Calculated properties

Formula	Symmetry	System	Theory	Remark	Result	experiment
2H-tantalum(IV) sulfide	-	-	DFT-LDA	doubtful: it includes the strain energy of another functional's geometry	formation energy -1.2 eV/atom	formation enthalpy -354 kJ/mol (powder, Kubaschewski's thermochemical tables)
tantalum(IV) selenide	-	isolated sheet	PW91	doubtful	electronic density of states near the Fermi level (within about 0.4 eV) 0.650 states/eV per atom	-
ordered Hf0.5Zr0.5SeTe	Pm	isolated sheet, 3 layers thick	PBE+D3(BJ)	-	average nearest-neighbor distance 2.735 Å; thickness between the outermost atoms 16.16 Å; mean interlayer distance 6.375 Å	-
wurtzite indium(III) antimonide	-	(11-20) slab, thickness t = 7.0 Å	DFT (PBE)	-	calculated bandgap energy 0.8 eV	bulk InSb (sphalerite, F-43m): band gap 0.18 eV (at Γ)
magnesium beryllium cadmium telluride (Mg2BeCd2Te5)	R3m	(11-20) slab, thickness t = 9.0 Å	DFT (PBE)	-	valence band maximum below the vacuum level 5.5 eV	-
zirconium tungsten silicide (Zr3W2Si3)	P6_3/mcm	-	revPBE	-	electronic density of states near the Fermi level (within about 0.4 eV) 0.533 states/eV per atom	-
HfGeO4	I41/a	(001) surface, 7.9 Å film	PBE0@PBE	-	calculated bandgap energy 6.1 eV	-
vanadium(IV) sulfide	P-3m1	isolated sheet, 2 layers thick	LDA (VWN)	-	electronic density of states near the Fermi level (within about 0.2 eV) 0.691 states/eV per atom	-
WC-type NbN	P-6m2	C substituting for N, under -0.5% of biaxial strain in the (0001) plane, 1 in 27	r2SCAN meta-GGA	-	substitution energy E_sub 1.8 eV	-
ordered W0.5Mo0.5STe	P3m1	neutral molybdenum-site vacancy (V_Mo), 24-atom cell, chemical potentials of the pure elements	r2SCAN+rVV10	doubtful: it includes the strain energy of another functional's geometry	formation energy 4.1 eV	-
ordered YSc1.5Al0.5N3	P3m1	neutral yttrium on the scandium site (Y_Sc) (site 3 of 3), 36-atom cell, chemical potentials of the pure elements	DFT-LDA	-	formation energy 0.7 eV	-
ordered Sn0.25Si0.75C	P-43m	-	PET-OMAD-S (machine-learned potential)	-	Voigt–Reuss–Hill shear modulus 144.9 GPa; VRH Young's modulus 347.0 GPa; maximum zone-centre phonon frequency ω_max of the modelled cell 818.9 1/cm; mixing energy relative to SiC and SnC in the F-43m structure 95.22 meV per atom; ν_VRH 0.197; empirically predicted hardness HV 21.88 GPa	-
chalcopyrite ZnSiP2	I-42d	(110) surface, 5.7 Å film	DFT (PBE)	-	E_vac − E_CBM 5.1 eV	-
MoWPt3Au3 intermetallic	I4mm	-	EAM (force field)	-	Voigt–Reuss–Hill shear modulus 29.99 GPa; VRH Young's modulus 85.23 GPa; maximum zone-centre phonon frequency ω_max of the modelled cell 155.4 1/cm; mixing energy relative to Mo2Pt3Au3 and W2Pt3Au3 in the P4mm structure -2.938 meV per atom	-
yttrium scandium nitride (YScN2)	P4/mmm	(110) slab, thickness t = 7.1 Å	HSE06 hybrid DFT	-	calculated bandgap energy 1.2 eV	-
Pb3SnSeTe3	P4/mmm	(110) slab, thickness t = 9.7 Å	DFT (PBE)	-	E_vac − E_CBM 3.9 eV	-